{"formula": "monoclinic Zr3TeO8", "sg": "P21/c, no. 14", "xc": "G₀W₀@r²SCAN (with r²SCAN's spin-orbit coupling added)", "computed least direct gap by G0W0 with spin-orbit coupling [eV]": 4.46, "computed excess of the least direct gap over the band gap by G0W0 with spin-orbit coupling [eV]": 0.00}
{"formula": "rhombohedral Ce6SiO12", "sg": "R-3, no. 148", "xc": "GGA-PBEsol", "volume [Å³/atom]": 13.9}
{"formula": "FeSi-type RuGe", "xc": "r²SCAN", "computed least direct gap [eV]": 0.29, "experiment": "band gap = 0.15 eV (B20 cubic, ceramic, electrical resistivity)"}
{"formula": "MnOs2", "sg": "Cmcm", "xc": "r²SCAN", "largest atomic moment [μB]": 2.91, "magnetisation [T]": 0.00, "size of the spin polarisation at Fermi level [%]": 0.00, "lead of parallel spins over the best other order [meV per magnetic atom]": -172}
{"formula": "monoclinic Sn3O4", "sg": "P21/c, no. 14", "xc": "r²SCAN", "bulk modulus [GPa]": 33}
{"formula": "hexagonal MnNb3O6", "sg": "P6322, no. 182", "xc": "r²SCAN", "bulk modulus [GPa]": 132}
{"formula": "tetragonal Cs2LiAlAs2", "sg": "P-4m2, no. 115", "xc": "HSE", "computed least direct gap [eV]": 1.15, "computed band gap with spin-orbit coupling [eV]": 1.04}
{"formula": "tetragonal ordered In2Se1.5S1.5", "sg": "I41md, no. 109", "xc": "r²SCAN", "formation energy [eV/atom]": -0.71}